First-principles data

Crystal & Symmetry & System & Theory & Remark & Result & measured \\
\hline
RbYOTe & Pmm2 & - & PBEsol & - & softest optical mode frequency at q = 0 (negative if unstable) 49.55 cm-1 & - \\
Ni$_{2}$GaSb & Pmn2$_{1}$ & -1.2% uniaxial strain along [001] & PBE & - & near-Fermi-level density of states (DOS, window half-width ≈ 0.2 eV) 0.313 states/eV per atom & - \\
Li2MnCoAs2 & P-4m2 & +1.2% biaxial strain in the (001) plane & MACE-MPA-0 (machine-learned potential) & - & volume per atom 15.3 Å3/atom & - \\
Ca$_{3}$La$_{3}$Sn$_{2}$ & Pmmm & -4.5% biaxial strain in the (001) plane & PBEsol & - & lattice parameter along the a axis 4.685 Å; b 4.741 Å; c 10.39 Å; crystallographic density D$_{x}$ 5.569 g/cm3; average nearest-neighbor distance 3.333 Å; minimum first-shell distance around La 3.333 Å & - \\
Ta$_{3}$Nb$_{3}$Al$_{4}$ & Amm2 & - & MACE-MPA-0 (machine-learned potential) & - & Voigt–Reuss–Hill shear modulus 97.32 GPa; VRH-averaged elastic modulus E 251.8 GPa; VRH Poisson's ratio 0.294; v$_{L}$ (polycrystal) 6.077 km s⁻¹; transverse wave speed c$_{T}$ in a polycrystalline solid 3.283 km s⁻¹; Debye temperature from elastic constants 423.5 K & - \\
BaSnHfZrO6 & I-4 & - & PBEsol & - & formation enthalpy -2.92 eV/atom & - \\
Zn$_{2}$ZrTiO$_{6}$ & C2/m & - & HSEsol & - & computed direct gap E$_{g}$,dir 4.097 eV & - \\
NbAs2 & C2/m & started as C2 & PBE & - & crystallographic density D$_{x}$ 7.312 g/cm3; average nearest-neighbor distance 2.628 Å; lattice parameter along the a axis 9.438 Å; b 3.411 Å; c 7.865 Å; β angle of the conventional unit cell 119.4 deg & density = 7.41 g/cm³ (monoclinic), a = 9.354, b = 3.381, c = 7.799 Å (on the paper's own axes) \\
Ga$_{2}$TeSe & P-6m2 & - & PET-OMat-S+D3(BJ) (machine-learned potential) & - & Voigt–Reuss–Hill shear modulus 16.83 GPa; VRH-averaged elastic modulus E 42.25 GPa; elastic stiffness c11 77.53 GPa; elastic stiffness c12 22.41 GPa; elastic stiffness c13 10.99 GPa; elastic stiffness c33 36.67 GPa & - \\
KAg$_{2}$PS$_{4}$ & I-42m & at 4 GPa & PBEsol & doubtful & mean electronic dielectric constant ε$_{∞}$ 6.720; polarization-averaged long-wavelength refractive index 2.592 & - \\
Ga$_{2}$SeS & - & 2D slab & PBE & - & computed energy band gap 2.33 eV & - \\
Zn$_{4}$SSe$_{2}$Te & P3m1 & +1.6% biaxial strain in the (0001) plane & PBEsol+D3(BJ) & - & m$_{e}$* 0.12 mₑ & - \\
K2NiF4-type Rb$_{2}$MgF$_{4}$ & - & - & PET-MAD-S 1.6 (machine-learned potential) & - & elastic stiffness c44 16.37 GPa; VRH Poisson's ratio 0.270; v$_{L}$ (polycrystal) 4.464 km s⁻¹; transverse wave speed c$_{T}$ in a polycrystalline solid 2.506 km s⁻¹; Debye temperature from elastic constants 328.4 K & - \\
vanadium diselenide & - & 2D slab, +1% biaxial strain in its plane & HSE06 & - & magnetization M 0.33 μB per atom & - \\
NbWMoS$_{6}$ & Cm & -1.5% biaxial strain in the (010) plane & r2SCAN+D3(BJ) & - & volume per atom 17.7 Å3/atom & - \\
GeSnO$_{3}$ & Amm2 & at 5 GPa & PET-OMat-S (machine-learned potential) & - & softest optical mode frequency at q = 0 (negative if unstable) -215.8 cm-1 & - \\
Ge$_{2}$ZrTiO$_{6}$ & P4mm & - & r²SCAN & - & crystallographic density D$_{x}$ 4.808 g/cm3; average nearest-neighbor distance 1.977 Å; lattice parameter along the a axis 3.861 Å; c 8.810 Å; mean distance d$_{avg}$ of the 4 nearest atoms from the Ge site 2.234 Å & - \\
TiCrC2 & R-3m & -0.8% biaxial strain in the (11-20) plane & PBEsol & - & lattice parameter along the a axis 2.915 Å; c 14.31 Å; crystallographic density D$_{x}$ 5.823 g/cm3; average nearest-neighbor distance 2.040 Å; minimum first-shell distance around C 2.021 Å; distance from carbon to the furthest atom in its first coordination sphere 2.109 Å & - \\
Ta$_{5}$W$_{5}$N$_{12}$ & P321 & - & MACE-MPA-0 (machine-learned potential) & - & volume per atom 10.8 Å3/atom & - \\
NaAg$_{3}$I$_{4}$ & P-43m & +0.75% biaxial strain in the (001) plane & HSE06@PBE & - & computed energy band gap 2.87 eV & - \\
Bi$_{2}$FeGaO$_{6}$ & R3 & - & LDA+U & - & magnetization M 0.50 μB per atom & - \\
LaYCo$_{4}$Cd$_{4}$As$_{4}$ & Pm & - & PBEsol & - & crystallographic density D$_{x}$ 8.125 g/cm3; average nearest-neighbor distance 2.524 Å; lattice parameter along the a axis 7.587 Å; b 3.857 Å; c 8.564 Å; β angle of the conventional unit cell 98.43 deg & - \\
NaGaSi$_{2}$O$_{6}$ clinopyroxene & - & +2.25% uniaxial strain along [100], other dimensions held & PET-OMAD-S (machine-learned potential) & - & E(ε) − E(0) 3.084 meV per atom; uniaxial stress (+ tensile, − compressive) 4.035 GPa & - \\
GeBi$_{2}$SeTe$_{3}$ & - & 2D slab & PBEsol & - & average in-plane Young's modulus of the sheet 78.54 N/m & - \\